Computed values

At the DFT-r2SCAN level, HfAu6In [C2/m] shows a field gradient Vzz (Hf) of -5.91 ×10²¹ V/m², a field gradient's asymmetry (Hf) of 0.72, a quadrupole coupling size (Hf) of 482 MHz, a highest NQR line (Hf) of 97.6 MHz, a field gradient Vzz (In) of 6.24 ×10²¹ V/m² and a field gradient's asymmetry (In) of 0.06. According to r2SCAN+rVV10 shifted to the HSE06 gap, C11H9F2N3O2 [P2_1] has an onset of direct absorption at 1 per μm of 5.15 eV, a calculated onset above band gap of 0.01 eV, an onset of direct absorption at 10 per μm of 5.49 eV, a direct absorption at 589 nm of 0.00 per μm and an efficiency of an ideal solar cell 0.5 μm thick by direct absorption of 0.0 %. At the r2SCAN+rVV10 level, Ba3Bi3Pd2 [Cmcm] shows a mean Bader charge (Ba) of 1.21 e, a mean Bader charge (Pd) of -0.74 e and a mean Bader charge (Bi) of -0.72 e. At the DFT-r2SCAN level, HfNb2Au6 [R-3m] shows a states at the Fermi level of 0.32 per eV per atom. According to DFT-r2SCAN, Ir2Ni2W3 [Cmmm] has a bulk modulus of 325 GPa. According to DFT-r2SCAN, SnN2 [Pa-3] has a bulk modulus of 211 GPa. Experimentally, it has a bulk modulus of 219 GPa. At the DFT-r2SCAN level, AuNiRh2Sc4 [R-3m] shows an absorption of a small sphere in water (400 to 700 nm) of 23 μm²/μm³ and an absorption of a small sphere in water (700 to 1350 nm) of 7.8 μm²/μm³. At the r2SCAN+rVV10 level, AgF6PSe3 [C2/m] shows an elastic constant (C46) of 4.5 GPa. At the DFT-HSE06 level, P2Rb2S6 [Immm] shows a calculated least direct gap of 2.76 eV and a calculated band gap with spin-orbit coupling of 2.74 eV. According to DFT-r2SCAN, Ga8PdZr2 [P4/mmm] has a shear modulus of 41.1 GPa, a Young's modulus of 109 GPa, a Poisson ratio of 0.33, a density of 7.45 g/cm³, a hydrostatic bulk modulus of 106 GPa and a universal anisotropy index of 0.10. At the DFT-r2SCAN level, CaIrY [F-43m] shows an interband ε2 (3 eV) of 11 and an interband ε2 (5 eV) of 9.8. At the DFT-r2SCAN level, Au4HfPd2 [C2/m] shows a mean Bader charge (Hf) of 1.94 e, a mean Bader charge (Pd) of -0.22 e and a mean Bader charge (Au) of -0.38 e.